We ran GGA-PBEsol on altaite (lead telluride) and found that its computed lowest direct band-gap energy E_dir is 0.649 eV. Experiment gives it a smallest direct gap of 0.32 eV (rocksalt, 300 K). We ran rVV10 on MgGe₂SiO₅ (space group P3m1) and found that its computed lowest direct band-gap energy E_dir is 0.282 eV. When InGa₃Al₂N₆ (space group Cm) (+2% uniaxial strain along [010]) is calculated with r²SCAN, the computed lowest direct band-gap energy E_dir is 2.254 eV. We ran r2SCAN+D3(BJ) on LaYAl₂O₆ (space group R32) and found that its computed lowest direct band-gap energy E_dir is 5.100 eV. When ordered ScTa₀.₅Nb₀.₅O₄ (space group P2) (-1.5% uniaxial strain along [001]) is calculated with r2SCANh, the computed lowest direct band-gap energy E_dir is 5.108 eV. We ran HSE06@PBE on ordered SrHf₀.₅Zr₀.₅O₃ (space group P4/mbm) and found that its computed lowest direct band-gap energy E_dir is 5.684 eV. When Sr2GaTaN4 (space group P4mm) is calculated with revPBE, the computed lowest direct band-gap energy E_dir is 1.111 eV. We ran HSE on ordered CdS₀.₅Te₀.₅ (space group P6₃mc) and found that its computed lowest direct band-gap energy E_dir is 0.939 eV. When ordered SnS₁.₅Se₀.₅ (space group Imm2) (+1.5% biaxial strain in the (001) plane) is calculated with mBJ, the computed lowest direct band-gap energy E_dir is 1.514 eV. When ordered In₀.₇₅Al₀.₂₅P (space group P4̄3m) is calculated with WC, the computed lowest direct band-gap energy E_dir is 1.180 eV. As measured, In0.75Al0.25P (alloy, P63mc) has a band gap of 2.05 eV (nanostructure, 300 K, cathodoluminescence). We ran GGA-PBE on Ge₃Hf₃N₈ (space group R3) and found that its computed lowest direct band-gap energy E_dir is 1.279 eV. When YAlInN3 (space group P3m1) is calculated with GW (G₀W₀@PBE), the computed lowest direct band-gap energy E_dir is 2.779 eV. We ran GGA-PBEsol on Sc2GaAl2N5 (space group R-3m) (on the lattice of Sc2InAl2N5) and found that its computed lowest direct band-gap energy E_dir is 1.503 eV. When ordered Ge₀.₂₅Si₀.₇₅C (space group P3m1) (-1.5% biaxial strain in the (0001) plane) is calculated with GGA-PBEsol, the computed lowest direct band-gap energy E_dir is 3.204 eV. When Ag2HgI4 (space group I-4) (-1.2% biaxial strain in the (001) plane) is calculated with HSE06@PBE, the computed lowest direct band-gap energy E_dir is 2.155 eV. Experimentally, Ag2HgI4 (I-4) has a band gap of 2.45 eV (nanostructure, diffuse reflectance). We ran LDA on wurtzite aluminum arsenide (space group P6₃mc) and found that its computed lowest direct band-gap energy E_dir is 1.829 eV. Measurements on AlAs (phase not stated) find a smallest direct gap of 3.05 eV (4 K).